Compound & Space group & System & experiment & Method & Remark & Result \\
\hline
Cs2MgH4 & I4/mmm & - & Cs2MgH4 (Pnma): volume = 23.59 Å³/atom (diffraction) & DFT-r2SCAN & - & V/N 20 Å³ per atom \\
TiMo2Cu & F-43m & - & - & vdW-DF-cx & doubtful: it includes the strain energy of another functional's geometry & formation energy from the elements 0.1 eV/atom \\
Li6PO5I & F-43m & - & - & DFT-r2SCAN & - & Tr(κ_L)/3 at room temperature 4.653 W m-1 K-1; κ_l,avg (300 K, no isotope scattering) 4.675 W m-1 K-1 \\
ordered Sc0.75In0.25N & P4/mmm & uniaxial ε_[001] = +1.5%, ε_⊥ = 0 & - & DFT (LDA) & - & strain energy per atom 2.825 meV per atom; applied uniaxial stress (σ > 0 for tension) 5.179 GPa \\
ordered Zr1.5Ti0.5PTe2 & Pm & - & - & HSE06+D3(BJ) & without LO-TO splitting & maximum zone-center phonon frequency (no LO-TO splitting) 401 cm-1 \\
NbMo & Imma & - & - & DFT (LDA) & - & softest optical mode frequency at q = 0 (negative if unstable) 187.3 cm-1 \\
CrP2 & P-6m2 & - & - & PET-OMat-S+D3(BJ) (machine-learned potential) & - & elastic constant C44 113.4 GPa; Poisson's ratio from the Hill-averaged bulk and shear moduli 0.265; aggregate compressional wave velocity V_P 7.184 km/s; speed of sound (shear waves, polycrystal) 4.060 km/s; Debye temperature (elastic) 561.3 K \\
MgScCu2Ga2 & P-3m1 & - & - & PET-OMAD-S (machine-learned potential) & - & bulk modulus 81 GPa \\
Zn2SiO4 phase II & - & - & Zn2SiO4 (willemite, R-3): formation enthalpy = -1584 kJ/mol, or -2.345 eV/atom (298 K) & MS-B86bl & doubtful: it includes the strain energy of another functional's geometry & formation energy from the elements -1.9 eV/atom \\
Li3PO4 & I-42m & - & Li3PO4 (Pnma): optical gap = 8.37 eV (single crystal, 78 K, optical absorption edge at K = 100 cm-1) & MS2 & - & calculated band gap 6.6 eV \\
LiTaSe2 & P-6m2 & - & - & DFT-PBEsol & - & static relative permittivity 19 \\
Ag & R-3m & - & - & DFT-r2SCAN & - & ρ × λ parallel to the c axis 8.825 10⁻¹⁶ Ω m² \\